Mo4Ta2C3 [C2/m], neutral Mo interstitial (Mo_i), 27-atom host supercell / DFT (LDA) / average DOS within approximately ±0.4 eV of the Fermi level: 0.494 states/eV per atom
copper(II) metasilicate (CuSiO3) [Pmma], C dopant on an O site (CO) (2-fold site), 1-in-24 replacement / HSE06+D3(BJ) (remark: not the ground state; doubtful: the run may have ended in a false, metastable or unconverged electronic or spin state) / calculated largest eigenvalue gap in the neighborhood of the Fermi level: 1.536 eV / calculated energy gap between occupied and unoccupied states: 1.165 eV / total spin moment per cell: 8 Bohr magnetons / highest spin moment of any atom: 0.753 Bohr magnetons; vs experimental value: undoped CuSiO3 (dehydrated dioptase, R-3): band gap = 3.52 eV (powder, 300 K, UV-VIS reflectance)
RbBeI3 [C2/m], (001) surface, 18.0 Å film / DFT (LDA) / VBM depth below vacuum: 5.86 eV
NpAl4 [Imma], In substituting for Al (11-fold site), 6.25% In / PBEsol+SOC (remark: not the ground state) / average DOS within approximately ±0.4 eV of the Fermi level: 1.260 states/eV per atom / total spin moment per cell: 14.15 Bohr magnetons / highest spin moment of any atom: 3.200 Bohr magnetons / maximum on-site orbital magnetic moment (absolute value): 3.116 Bohr magnetons
Ti2MnIr2CuGa2 [P-4m2], Zn substituting for Ga, 1 in 8 / r2SCAN+SOC / average DOS within approximately ±0.4 eV of the Fermi level: 0.374 states/eV per atom
GaInP2 [P-4m2], neutral vacancy on the P sublattice (VP) (site 4 of 4), 32-atom supercell, referenced to the pure elements / DFT (r2SCAN) (remark: doubtful: the cell, or its vacuum, may be too small for this result) / E_form: 3.42 eV
ZrHf3S6Se2 [P3m1] / HSE06+D3(BJ) / calculated largest eigenvalue gap in the neighborhood of the Fermi level: 1.241 eV / calculated energy gap between occupied and unoccupied states: 1.241 eV
AlRu3Ti2 [P4/mmm], (110) surface plane, slab thickness = 8.6 Å / DFT-PBEsol / surface energy γ: 2.73 J m-2
La3GeS2 [P-3m1] / r2SCAN-L / average DOS within approximately ±0.2 eV of the Fermi level: 0.425 states/eV per atom
CoNbSi [P4/nmm] / r2SCAN+rVV10 (remark: doubtful: it includes the strain energy of another functional's geometry) / enthalpy of formation: -0.68 eV atom⁻¹
Rh3IrMo8Nb4 [Cm] / DFT (r2SCAN) / mean bond length at the Ir site for 12-fold coordination: 2.807 Å / mean bond length at the Rh site for 12-fold coordination: 2.809 Å
Ni3AuZn2 [P4/mmm], (110) surface, 4.0 Å film / optPBE-vdW / vacuum work function: 4.87 eV
VSr3N3 [Cmcm], neutral N interstitial (N_i), 28-atom supercell, referenced to the pure elements / DFT (r2SCAN) / E_form: -0.69 eV
La5Sn3O [P63/mcm], P substituting for O, 1 in 4 / DFT (LDA) / average DOS within approximately ±0.4 eV of the Fermi level: 0.713 states/eV per atom
Al4InPSb4 [I-4] / DFT-PBEsol / me*: 0.31 m0
ZnHgS2 [Pmc21], (010) surface plane, slab thickness = 13.8 Å / HSEsol / calculated minimum vertical band gap: 1.900 eV
TiYNO2 [I212121], neutral vacancy on the Ti sublattice (VTi), 40-atom host supercell / PBEsol+SOC / total spin moment per cell: 2 Bohr magnetons / highest spin moment of any atom: 0.421 Bohr magnetons / maximum on-site orbital magnetic moment (absolute value): 0.002 Bohr magnetons
TiZrN [C2/m], (001) surface plane, slab thickness = 19.7 Å / hybrid DFT (HSE06) / average DOS within approximately ±0.2 eV of the Fermi level: 0.554 states/eV per atom
γ-trititanium pentaoxide [C2/c], P dopant on an O site (PO) (site 1 of 3), 1-in-20 replacement / SevenNet-l3i5 (machine-learned potential) / substitution energy E_sub: 5.27 eV
MgPtAs [F-43m], (110) surface, 12.8 Å film / DFT (r2SCAN) / surface energy γ: 0.92 J m-2
Zn4SSe3 [P-4m2], Cu substituting for Zn (next to 4 Se), 1 in 16 / hybrid DFT (HSE06) / calculated largest eigenvalue gap in the neighborhood of the Fermi level: 1.986 eV / calculated energy gap between occupied and unoccupied states: 0.000 eV
AuZn2Ga, (110) film, about 7 Å thick, with Hf for the outermost Au / DFT-PBEsol / vacuum work function: 3.82 eV
BaHOBr [Pnma], (010) surface plane, slab thickness = 6.5 Å / PBEsol+D3 (remark: doubtful: it includes the strain energy of another functional's geometry) / surface energy γ: 0.53 J m-2
Ni7Co [Fm-3m] / DFT-PBEsol / lattice constant a: 6.928 Å
trititanium aluminide (Ti3Al) [I4/mmm], neutral vacancy on the Al sublattice (VAl), 36-atom host supercell / DFT (r2SCAN) / average DOS within approximately ±0.4 eV of the Fermi level: 1.053 states/eV per atom
LiRbH2Br4 [I222] / AM05 / enthalpy of formation: -1.00 eV atom⁻¹
GaBaSbF [P4/nmm], (100) surface plane, slab thickness = 9.6 Å / DFT (r2SCAN) / CBM depth below vacuum: 3.07 eV
FeRuP2 [Pmc21] / DFT (r2SCAN) / enthalpy of formation: -0.51 eV atom⁻¹
tetragonal rutile vanadium(IV) oxide / WC / average DOS within approximately ±0.4 eV of the Fermi level: 0.529 states/eV per atom / spin polarization near the Fermi level: 84.49 % / highest spin moment of any atom: 1.015 Bohr magnetons
B6Sb [R-3m] / DFT-PBEsol / calculated VBM–CBM gap: 2.00 eV
RuRh2Pd [R-3m], (11-20) surface, 5.4 Å film / PET-OMat-S (machine-learned potential) / surface energy γ: 2.29 J m-2
Sc8As3Se4 [C2/m], Al dopant on an As site (AlAs) (site 2 of 2), 1-in-6 replacement / r2SCAN+SOC / average DOS within approximately ±0.4 eV of the Fermi level: 0.466 states/eV per atom